GGA-PBEsol run on Cd8SeS3Te4 (space group No. 5) finished: volume per atom = 30 Å³ per atom
rev-vdW-DF2 run on Bi2Sb4SeTe8 (space group No. 156) finished: volume per atom = 33 Å³ per atom
PET-MAD-S 1.6+D3(BJ) (machine-learned potential) run on KNaLiCu3P2 (space group R3m) finished: bulk modulus B = 45 GPa
GGA-PBEsol run on Ca2IrAlO6 (space group C2/m) (remark: doubtful) finished: volume per atom = 11 Å³ per atom
GGA-PBEsol run on FeCaRbCsH6 (space group No. 156) finished: calculated direct band gap = 0.465 eV
LDA run on Hf2AgN3 (space group No. 164) finished: formation enthalpy = -1.3 eV/atom
rVV10 run on U2N3I3 (space group No. 6) finished: lattice parameter a = 6.224 angstrom, b lattice parameter = 3.718 angstrom, lattice parameter c = 8.338 angstrom, volumetric mass density = 7.872 g/cm^3, mean nearest-neighbour distance = 2.574 angstrom, conventional unit-cell parameter β = 100.7 °
vdW-DF3-opt2 run on Ga2Au3PdCa2 (space group No. 156) finished: electronic density of states near the Fermi level (within about 0.2 eV) = 0.473 states/eV per atom
PET-MAD-S 1.6 (machine-learned potential) run on α-NbO2 (space group I41/a), at 3 GPa (remark: without LO-TO splitting) finished: highest-frequency Γ mode without LO–TO splitting = 756 cm^-1
PET-OMAD-S (machine-learned potential) run on Cd5S2SeTe2 (space group Cm) finished: bulk modulus B = 49 GPa
HISS run on CoMnGe (space group No. 194) finished: electronic density of states near the Fermi level (within about 0.2 eV) = 0.214 states/eV per atom, spin polarization P close to the Fermi level = -5.49 %, largest single-site spin moment (m_max) = 3.893 Bohr magnetons; vs observed: ordered moment = 2.4 μB (hexagonal Ni2In-type, for Mn, NMR)
r²SCAN run on AlNi6Co5 (space group No. 71) finished: formation enthalpy = -0.1 eV/atom
BEEF-vdW run on PbSi6CGe6 (space group No. 8), biaxial ε∥ = -0.5%, (001) plane finished: E_strain = 0.566 meV atom⁻¹, average in-plane stress (σxx + σyy)/2 (tensile > 0) = -0.813 GPa
MS2 run on Pd3Se4 (space group No. 227) (remark: doubtful: it includes the strain energy of another functional's geometry) finished: formation enthalpy = -0.3 eV/atom
r²SCAN run on PbCo2V (space group No. 225) finished: calculated bandgap energy = 0.0 eV
r²SCAN run on SnZn3Se2Te2 (space group No. 123) finished: volume per atom = 24 Å³ per atom
PET-MAD-S 1.6 (machine-learned potential) run on CdPt8 (space group No. 139) finished: volume per atom = 16 Å³ per atom
r2SCAN+D3(BJ) run on C24H22N2O4 (space group No. 2), under an applied pressure of 1.5 GPa (remark: doubtful: two programs disagree under rVV10) finished: ΔV/V0 = -10.36 %
r²SCAN run on Sn2RhNiLa (space group No. 129), biaxial ε∥ = -3%, (001) plane finished: volume per atom = 20 Å³ per atom
r2SCAN+rVV10 run on Al3AgTi (space group No. 156) finished: electronic density of states near the Fermi level (within about 0.2 eV) = 0.582 states/eV per atom
vdW-DF run on Ti2In2O7 (space group No. 12), biaxial ε∥ = +2%, (001) plane finished: volume per atom = 15 Å³ per atom
r2SCAN+rVV10 run on Pt2Mo2Se5Te3 (space group No. 156) finished: electronic density of states near the Fermi level (within about 0.4 eV) = 0.429 states/eV per atom
optB88-vdW run on NbZrSiGe (space group No. 47), biaxial ε∥ = -0.5%, (100) plane finished: electronic density of states near the Fermi level (within about 0.2 eV) = 0.581 states/eV per atom, mean carrier speed at the Fermi energy = 5.264 10⁵ m/s
r²SCAN run on Ni2Co4TaTi (space group No. 25) (remark: doubtful) finished: electronic density of states near the Fermi level (within about 0.2 eV) = 0.427 states/eV per atom, spin polarization P close to the Fermi level = -86.86 %, largest single-site spin moment (m_max) = 1.175 Bohr magnetons, orbital moment m_orb of the most strongly magnetic element = 0.040 Bohr magnetons